Computed values

Task: estimate the HSE06@PBE result for a free-standing 2D crystal of indium gallium sulfide InGaS2 in P-3m1 (1 layer) (remark: doubtful).
Answer: electron affinity (EA) 4.22 eV

Task: estimate the DFT-PBEsol result for the (110) surface of rock-salt KCl in Fm-3m (6.6 Å film).
Answer: electron affinity (EA) 1.45 eV
As measured, KCl (Fm-3m) has an electron affinity of 0.6 eV (published photoelectric threshold minus luminescence-excitation gap).

Q: What does DFT-r2SCAN give for Ga3PAsSb(11-20) in P3m1 (4.0 Å film)?
A: The electron affinity (EA) is 3.61 eV.

Q: What does DFT (LDA) give for GaAl2P2As(010) in Imm2 (5.9 Å film)?
A: The electron affinity (EA) is 5.26 eV.

Task: estimate the rVV10 result for LiCuClBr(11-20) in P3m1 (15.5 Å film).
Answer: electron affinity (EA) 3.33 eV

Task: estimate the rev-vdW-DF2 result for a free-standing 2D crystal of boron phosphide (BP) in P63/mmc (2 layers).
Answer: electron affinity (EA) 4.91 eV

Q: What does r2SCAN+D3(BJ) give for a sheet of In4TeSeS2 in Cm (2 layers) (remark: doubtful)?
A: The electron affinity (EA) is 4.13 eV.

Q: What does DFT-PBE give for CsNa2BO3(100) in Pmmn (11.7 Å film)?
A: The electron affinity (EA) is 1.78 eV.